Simulation summary

Compound; Symmetry; System; Theory; Remark; Result; expt.
TaRh2; Cmmm; +0.8% biaxial strain in the (001) plane; rVV10; -; electronic density of states near the Fermi level (within about 0.2 eV) 0.490 states/eV per atom; -
Sc₂S; P3̄m1; -; PBEsol; -; "electronic density of states near the Fermi level (within about 0.2 eV) 0.952 states/eV per atom; average Fermi velocity 2.160 10⁵ m/s; direction-averaged Drude plasma frequency 2.562 eV; ħω_p,ab 2.502 eV; bare c-axis plasma frequency ωp,c 2.678 eV; ⟨ρλ⟩ (orientational average) 20.07 10⁻¹⁶ Ω m²"; -
K₂CdZrO₄; I4̄; -; MACE-MPA-0 (machine-learned potential); "doubtful: it relaxed to a cell whose proportions differ from the given one's by over 8%; without LO-TO splitting"; ω_max(Γ) 689 1/cm; -
Ta₃W₅; Im3̄m; -; vdW-DF2; without LO-TO splitting; ω_max(Γ) 193 1/cm; -
Cd₄Zn₂Se₅Te; Cm; -; HSE06; -; mean bond length at the Zn site for 4-fold coordination 2.556 Å; -
CaRhNiSn₂; I4̄m2; -; PBEsol; -; incompressibility 80 GPa; -
K2CdPbO4; I-42m; -; CAM-B3LYP+SOC; -; theoretical electronic band gap 5.16 eV; -
Te₂Se; R3m; -; EV93; -; theoretical minimum direct band gap 0.804 eV; -
ordered Mg₀.₇₅Zn₀.₂₅O; Cmmm; -2% (001) biaxial strain; PBEsol; -; volume 9.2 Å³ per atom; -
In₆As₅N; P31m; -0.5% (101̄0) biaxial strain; r2SCAN; -; volume 25.7 Å³ per atom; -
ZrMoSiGe; Pmm2; -; PBEsol; -; elastic Debye temperature θD 404.4 K; -
ordered Hg₀.₂₅Cd₀.₇₅O; Pmmm; [010] axis strained by +3%, remaining dimensions unchanged; r2SCAN; -; "strain energy per atom 6.389 meV/atom; uniaxial stress σ (positive in tension) 4.967 GPa"; -
MgCdZn₂S₄; I4̄2m; -; HSE06; -; ω_max(Γ) of the simulation cell 366.1 1/cm; -
Ti₂Ag; I4/mmm; [001] axis strained by -1.5%, remaining dimensions unchanged; HSE06; -; "electronic density of states near the Fermi level (within about 0.2 eV) 0.360 states/eV per atom; average Fermi velocity 5.443 10⁵ m/s; strain energy per atom 1.745 meV/atom; uniaxial stress σ (positive in tension) -2.124 GPa"; -
CaAuP; Cmcm; -; LDA; -; volume 19.7 Å³ per atom; CaAuP (P63/mmc): volume 20.47 Å³/atom (diffraction)
RbMgSbI₆; P312; -; SCAN+rVV10; -; theoretical minimum direct band gap 2.582 eV; -
Y₂ScRh₃Ni₃In₃; Imm2; -0.5% (010) biaxial strain; HSE06; -; "electronic density of states near the Fermi level (within about 0.4 eV) 0.438 states/eV per atom; strain energy per atom 0.597 meV/atom; ⟨σ∥⟩ (tension positive) -1.211 GPa"; -
Ti3Pt3Ge2Sn; I-4m2; -; PBEsol; -; incompressibility 161 GPa; -
Ca₃Ta₂O₈; R3̄m; -; LDA; doubtful: it includes the strain energy of another functional's geometry; enthalpy of formation -3.23 eV atom⁻¹; -
ordered MgSe₀.₅Te₀.₅; P4/mmm; -; WC; doubtful: it includes the strain energy of another functional's geometry; energy relative to the P3m1 phase 4.85 meV/atom; -
Co₂LiSn; Fm3̄m; -; PET-OMat-S (machine-learned potential); -; volume 13.2 Å³ per atom; -
Ga₅Al₂As₄Sb₃; R3m; -1.5% (101̄0) biaxial strain; HISS; -; theoretical electronic band gap 0.59 eV; -
YIrP; P-62m; -; PBEsol; -; "electronic density of states near the Fermi level (within about 0.2 eV) 0.460 states/eV per atom; shear modulus (VRH average) 54.05 GPa; polycrystalline Young's modulus (Hill) 147.2 GPa; second-order elastic constant C11 251.6 GPa; second-order elastic constant C12 155.8 GPa; second-order elastic constant C13 122.1 GPa"; -
Zn₃Ga₂Se₆; R3; uniaxial [0001] strain of +1%; r2SCAN; without LO-TO splitting; ω_max(Γ) 249 1/cm; -
TiIrAgGa; F4̄3m; -; HSE06; -; theoretical electronic band gap 0.00 eV; -
Mg₄Zn₃HgAs₄; P1; -; PBEsol; -; frequency of the lowest Γ-point optical mode (negative values denote imaginary frequencies) 34.43 1/cm; -
In₂Ga₂Se₃Te; Cm; +1% (100) biaxial strain; LDA; -; "strain energy per atom 1.442 meV/atom; ⟨σ∥⟩ (tension positive) 0.820 GPa"; -
NaZrO₃; C2/m; -; PBEsol; -; low-frequency dielectric constant 16.2; -
Ba₃Mg₂CdO₆; C2; -; optPBE-vdW; doubtful; directionally averaged hole effective mass (harmonic mean) 3.615 m_e; -
ordered Ge₀.₅Si₀.₅O₂; Cmmm; -; r2SCAN; -; "frequency of the lowest Γ-point optical mode (negative values denote imaginary frequencies) 196.1 1/cm; mean κ_lat (T = 300 K) 55.05 W/mK; κl,avg (300 K, no isotope scattering) 57.80 W/mK"; -
Ti₂TaNbC₄; Pmmm; -; BEEF-vdW; -; electronic density of states near the Fermi level (within about 0.2 eV) 0.319 states/eV per atom; -
TiAgCu₂; Fm3̄m; -; r2SCAN; -; enthalpy of formation 0.02 eV atom⁻¹; -